Q: What does PET-MAD-S 1.6 (machine-learned potential) give for Sn<sub>3</sub>SSe<sub>2</sub> in Cmcm?
A: The average volume per atom is 27.1 Å3/atom.

Task: estimate the r²SCAN result for InGaSbAs in Cm.
Answer: average volume per atom 28.8 Å3/atom

Task: estimate the PET-OMat-S (machine-learned potential) result for La<sub>2</sub>CoIn<sub>5</sub>Ga<sub>5</sub> in I-4m2 (+1% (100) biaxial strain).
Answer: average volume per atom 24.2 Å3/atom

Task: estimate the GGA-PBEsol result for ordered Hf<sub>0.5</sub>Zr<sub>0.5</sub>O<sub>2</sub> in Pmmn (-0.75% (001) biaxial strain).
Answer: average volume per atom 10.8 Å3/atom

Q: What does GGA-PBE give for YAl<sub>4</sub>N<sub>5</sub> in I4/m?
A: The average volume per atom is 9.9 Å3/atom.

Task: estimate the WC result for ScInAlGaN4 in P2/m.
Answer: average volume per atom 10.5 Å3/atom

Task: estimate the r²SCAN result for RbAgCuBr<sub>4</sub> in P4/nmm.
Answer: average volume per atom 35.0 Å3/atom

Task: estimate the GGA-PBE result for ordered Ba<sub>0.5</sub>Sr<sub>0.5</sub>TaO<sub>3</sub> in Amm2 (under uniaxial strain of +0.8% in the [100] direction).
Answer: average volume per atom 13.7 Å3/atom

Task: estimate the r²SCAN result for MgSnSTe in P4/mmm (at 4 GPa).
Answer: average volume per atom 24.2 Å3/atom

Experiment gives unstrained TiO2 (P42/mnm) a volume of 10.39 Å³/atom (diffraction).
Task: estimate the PET-OMAD-S (machine-learned potential) result for rutile TiO<sub>2</sub> in P4<sub>2</sub>/mnm (under uniaxial strain of +2.4% in the [001] direction).
Answer: average volume per atom 10.4 Å3/atom

Task: estimate the MACE-MPA-0 (machine-learned potential) result for SnPbGe2 in P-4m2 (-0.75% uniaxial strain along [100]).
Answer: average volume per atom 30.2 Å3/atom

Q: What does PET-OMat-S (machine-learned potential) give for ordered Ta<sub>0.5</sub>Nb<sub>0.5</sub>MoAs<sub>2</sub> in Pm (-1.2% (001) biaxial strain)?
A: The average volume per atom is 17.1 Å3/atom.

Task: estimate the r²SCAN result for Sn<sub>4</sub>Ge<sub>3</sub>Si<sub>5</sub> in Cm.
Answer: average volume per atom 26.9 Å3/atom

Q: What does PET-OMat-S (machine-learned potential) give for BaMn<sub>2</sub>As<sub>2</sub> in I4/mmm (remark: not the ground state)?
A: The average volume per atom is 20.2 Å3/atom.

Q: What does GGA-PBE give for Sr<sub>2</sub>TiNbO<sub>6</sub> in P4/mmm (+0.75% (001) biaxial strain)?
A: The average volume per atom is 13.0 Å3/atom.

Task: estimate the WC result for TiTaSiGe in Pmmm (-1% biaxial strain in the (010) plane).
Answer: average volume per atom 15.4 Å3/atom

Task: estimate the PET-OMat-S (machine-learned potential) result for LaNiZn in P-62m.
Answer: average volume per atom 20.0 Å3/atom

Q: What does MACE-MPA-0 (machine-learned potential) give for SnP2 in Pa-3?
A: The average volume per atom is 21.4 Å3/atom.

Measurements on AuTe2Cl (Cmcm) at ambient pressure find a volume of 26.16 Å³/atom (diffraction).
Q: What does GGA-PBE give for AuTe2Cl in Cmcm, No. 63 (at 2 GPa)?
A: The average volume per atom is 26.6 Å3/atom.

Task: estimate the rVV10 result for Mn<sub>2</sub>SbPSe<sub>6</sub> in R3 (-1.2% (0001) biaxial strain).
Answer: average volume per atom 24.0 Å3/atom

Q: What does PET-OMAD-S (machine-learned potential) give for ordered In<sub>0.5</sub>Al<sub>0.5</sub>Sb in R-3m?
A: The average volume per atom is 25.2 Å3/atom.

Q: What does GGA-PBE give for LuFe<sub>4</sub>Ge<sub>2</sub> in Pnnm?
A: The average volume per atom is 14.5 Å3/atom.

Task: estimate the GGA-PBEsol result for InGaAl4N6 in Cm, No. 8 (+1.6% biaxial strain in the (100) plane).
Answer: average volume per atom 11.6 Å3/atom

Q: What does GGA-PBEsol give for Mg<sub>2</sub>SbCl in R3m?
A: The average volume per atom is 25.3 Å3/atom.

Task: estimate the PET-OMat-S (machine-learned potential) result for ZrTaTi<sub>2</sub>Si<sub>4</sub> in Pmmm (at 4 GPa).
Answer: average volume per atom 15.4 Å3/atom

Q: What does GGA-PBEsol give for Pb<sub>2</sub>SnTiO<sub>6</sub> in Fm-3m (at 3 GPa)?
A: The average volume per atom is 12.6 Å3/atom.

Q: What does PET-OMat-S (machine-learned potential) give for HAuO<sub>2</sub> in Pnnm (at 10 GPa)?
A: The average volume per atom is 9.6 Å3/atom.

Experiment gives Rh2Sb (Pnma) a volume of 15.89 Å³/atom (diffraction).
Q: What does optB86b-vdW give for Rh<sub>2</sub>Sb in Fm-3m?
A: The average volume per atom is 18.0 Å3/atom.

Q: What does GGA-PBEsol give for CoTi<sub>2</sub>O<sub>4</sub> in Fd-3m (remark: doubtful)?
A: The average volume per atom is 10.5 Å3/atom.

Task: estimate the vdW-DF-cx result for Na<sub>4</sub>RuIrO<sub>6</sub> in C2 (at 6 GPa).
Answer: average volume per atom 10.8 Å3/atom

Q: What does SevenNet-0 (machine-learned potential) give for CrNiTe2 in P-3m1 (-1.5% uniaxial strain along [11-20])?
A: The average volume per atom is 20.9 Å3/atom.

Q: What does LDA give for La<sub>2</sub>FeAlO<sub>6</sub> in Fm-3m?
A: The average volume per atom is 10.5 Å3/atom.